tungsten(VI) sulfide in Pm-3m, +1% axial strain in the [111] direction / r2SCAN (remark: doubtful: the k-mesh, or the interpolation on it, may be too coarse) / unit cell dimension a: 4.670 Å / ρ: 4.565 g/cm3 / mean NN distance: 2.335 Å / minimum first-shell distance around S: 2.335 Å / maximum first-shell S–neighbour separation r_max: 2.335 Å / average Poisson strain: -0.370 %
Al5C3N in P63mc / r2SCAN / unit cell dimension a: 3.287 Å / lattice constant c: 21.66 Å / ρ: 3.031 g/cm3 / mean NN distance: 1.921 Å; vs experimental value: a = 3.287, c = 21.634 Å (hexagonal), density 3.039 g/cm³ (X-ray density, X-ray diffraction)
BaSr2O3 in Immm, ordered Imm2 structure / HSE06 / unit cell dimension a: 3.721 Å / unit cell dimension b: 5.293 Å / lattice constant c: 11.24 Å / ρ: 5.406 g/cm3 / mean NN distance: 2.575 Å
GdY3Cu2O8 in Amm2, -1% axial strain in the [010] direction / PBEsol / unit cell dimension a: 5.429 Å / unit cell dimension b: 5.363 Å / lattice constant c: 11.64 Å / ρ: 6.654 g/cm3 / mean NN distance: 2.089 Å / minimum first-shell distance around O: 1.908 Å
SnGe2C3Si2 in P1, (001) plane strained biaxially by +1.2% / HSE06 / unit cell dimension a: 4.924 Å / unit cell dimension b: 4.935 Å / lattice constant c: 5.806 Å / ρ: 5.133 g/cm3 / mean NN distance: 2.013 Å / minimum first-shell distance around Si: 1.910 Å
K2Cr2B2O7 in P1 / PBE+U / unit cell dimension a: 4.946 Å / unit cell dimension b: 5.254 Å / lattice constant c: 17.00 Å
Fe2In3 in P-3m1, +1% biaxial strain in the (0001) plane / PBEsol / unit cell dimension a: 4.479 Å / lattice constant c: 5.327 Å / ρ: 8.185 g/cm3 / mean NN distance: 2.574 Å / minimum first-shell distance around In: 2.557 Å / maximum first-shell In–neighbour separation r_max: 3.275 Å
W3Mo4 in I4/mmm / r2SCAN / unit cell dimension a: 3.158 Å / lattice constant c: 22.11 Å / ρ: 14.09 g/cm3 / mean NN distance: 2.734 Å
Zr2TaTe6 in C2/m / r²SCAN+rVV10 / unit cell dimension a: 15.21 Å / unit cell dimension b: 3.879 Å / lattice constant c: 9.572 Å / ρ: 7.022 g/cm3 / mean NN distance: 2.852 Å / cell angle beta (conventional cell): 109.0 °
Ta7Mo in P4/mmm, (001) plane strained biaxially by +2% / r2SCAN / unit cell dimension a: 4.735 Å / lattice constant c: 6.431 Å / ρ: 15.70 g/cm3 / mean NN distance: 2.852 Å / minimum first-shell distance around Ta: 2.843 Å / maximum first-shell Ta–neighbour separation r_max: 3.348 Å
Sc6RuSe2 in P-62m, 6 GPa / r2SCAN / unit cell dimension a: 7.306 Å / lattice constant c: 3.672 Å / ρ: 5.172 g/cm3 / mean NN distance: 2.734 Å / minimum first-shell distance around Ru: 2.591 Å / maximum first-shell Ru–neighbour separation r_max: 2.591 Å
HfZrTaSe6 in R3 / r²SCAN+D3(BJ) / unit cell dimension a: 6.341 Å / lattice constant c: 18.62 Å / ρ: 7.102 g/cm3 / mean NN distance: 2.619 Å
CsCo2Se2 in I4/mmm / PBEsol / unit cell dimension a: 3.839 Å / lattice constant c: 14.23 Å / ρ: 6.471 g/cm3 / mean NN distance: 2.557 Å; vs experimental value: a = 3.914, c = 14.85 Å (single crystal, 10 K, single-crystal neutron diffraction on a triple-axis spectrometer)
ordered Hg0.25Zn0.75Se0.25Te0.75 in Amm2 / r2SCAN / unit cell dimension a: 4.326 Å / unit cell dimension b: 8.670 Å / lattice constant c: 12.26 Å / ρ: 6.202 g/cm3 / mean NN distance: 2.609 Å
Ni2Co3Ru5 in Amm2, ordering with Amm2 symmetry, 60% of pairs unlike / PBEsol / unit cell dimension a: 3.621 Å / unit cell dimension b: 3.628 Å / lattice constant c: 18.06 Å / ρ: 11.19 g/cm3 / mean NN distance: 2.523 Å
In6AlAs6Sb in R3m / r2SCAN / unit cell dimension a: 4.320 Å / lattice constant c: 74.34 Å / ρ: 5.337 g/cm3 / mean NN distance: 2.635 Å
Mo2W2PdPt7 in Pmm2 / r2SCAN / unit cell dimension a: 2.765 Å / unit cell dimension b: 3.962 Å / lattice constant c: 16.59 Å / ρ: 18.56 g/cm3 / mean NN distance: 2.731 Å / minimum first-shell distance around Pt: 2.703 Å
Ag2Co2TeO6 in C2/m / r2SCAN / unit cell dimension a: 5.328 Å / unit cell dimension b: 9.176 Å / ρ: 6.075 g/cm3 / mean NN distance: 1.995 Å / cell angle beta (conventional cell): 99.62 °
manganese silicide in Pm-3m / r2SCAN / unit cell dimension a: 2.766 Å / ρ: 6.514 g/cm3 / mean NN distance: 2.395 Å; vs experimental value: MnSi (cubic, P213): density 5.9 g/cm³
Be2HgZn2Se5 in R3m, +1.5% axial strain in the [11-20] direction / r2SCAN / unit cell dimension a: 3.917 Å / lattice constant c: 48.86 Å / ρ: 5.652 g/cm3 / mean NN distance: 2.352 Å / minimum first-shell distance around Hg: 2.602 Å / maximum first-shell Hg–neighbour separation r_max: 2.630 Å
NiIr2Se4 in C2/m / r2SCAN / unit cell dimension a: 12.34 Å / unit cell dimension b: 3.735 Å / lattice constant c: 6.437 Å / ρ: 9.857 g/cm3 / mean NN distance: 2.490 Å / cell angle beta (conventional cell): 120.4 °
aluminum trichloride in P21/c, 8 GPa / rev-vdW-DF2 / unit cell dimension a: 5.743 Å / unit cell dimension b: 9.119 Å / lattice constant c: 5.725 Å / ρ: 2.954 g/cm3 / mean NN distance: 2.181 Å / Al-site bond length averaged over the 4 nearest neighbours: 2.225 Å; vs experimental value: AlCl3 (hexagonal) at ambient pressure: density 2.44 g/cm³ (298 K, fused)
ordered Sn0.5Ge0.5Si2N4 in Pm, +1% axial strain in the [100] direction / r2SCAN / unit cell dimension a: 7.901 Å / unit cell dimension b: 3.011 Å / lattice constant c: 7.904 Å / ρ: 4.223 g/cm3 / mean NN distance: 1.760 Å / minimum first-shell distance around Sn: 1.939 Å
barium nickel niobate in P-3m1 / r2SCAN / unit cell dimension a: 5.759 Å / lattice constant c: 7.075 Å / ρ: 6.541 g/cm3 / mean NN distance: 2.161 Å / minimum first-shell distance around Ba: 2.871 Å / maximum first-shell Ba–neighbour separation r_max: 2.899 Å; vs experimental value: a = 5.755, c = 7.065 Å (2 K, neutron powder diffraction), density 6.554 g/cm³ (1:2 ordered hexagonal perovskite, theoretical density from lattice parameters)
Nb2MnIr3 in Cmmm, spin spiral with a rotation angle of 120° / PBEsol / unit cell dimension a: 3.863 Å / unit cell dimension b: 11.79 Å / lattice constant c: 3.821 Å / ρ: 15.60 g/cm3 / mean NN distance: 2.665 Å
copper zinc tin sulphide in Fmm2 / r2SCAN / unit cell dimension a: 7.642 Å / unit cell dimension b: 7.642 Å / lattice constant c: 10.85 Å / ρ: 4.605 g/cm3 / mean NN distance: 2.320 Å; vs experimental value: Cu2ZnSnS4 (kesterite, I-4): density 4.56 g/cm³
Bi5As4Te in Immm / r2SCAN / unit cell dimension a: 4.171 Å / unit cell dimension b: 6.070 Å / lattice constant c: 22.41 Å / ρ: 8.618 g/cm3 / mean NN distance: 2.937 Å
Ga3In4As4Sb3 in R3m, (0001) plane strained biaxially by +1% / r2SCAN / unit cell dimension a: 4.374 Å / lattice constant c: 73.78 Å / ρ: 5.435 g/cm3 / mean NN distance: 2.576 Å / minimum first-shell distance around In: 2.647 Å / maximum first-shell In–neighbour separation r_max: 2.840 Å
Y4LuP5 in I4/m, (001) plane strained biaxially by +3% / r2SCAN / unit cell dimension a: 9.204 Å / lattice constant c: 5.604 Å / ρ: 4.795 g/cm3 / mean NN distance: 2.802 Å / minimum first-shell distance around P: 2.802 Å / maximum first-shell P–neighbour separation r_max: 2.938 Å
Sr4Zr3O10 in I4/mmm, +1% axial strain in the [110] direction / r2SCAN / unit cell dimension a: 4.158 Å / lattice constant c: 29.23 Å / ρ: 5.154 g/cm3 / mean NN distance: 2.213 Å / minimum first-shell distance around Zr: 2.073 Å / maximum first-shell Zr–neighbour separation r_max: 2.101 Å
Ti5WCo4 in P4/mmm, 2.5 GPa / r2SCAN / unit cell dimension a: 3.018 Å / lattice constant c: 14.66 Å / ρ: 8.191 g/cm3 / mean NN distance: 2.571 Å / minimum first-shell distance around Ti: 2.530 Å / maximum first-shell Ti–neighbour separation r_max: 3.210 Å
K3Ni2ZnF9 in P63/mmc / PBE+U / unit cell dimension a: 5.838 Å / lattice constant c: 14.44 Å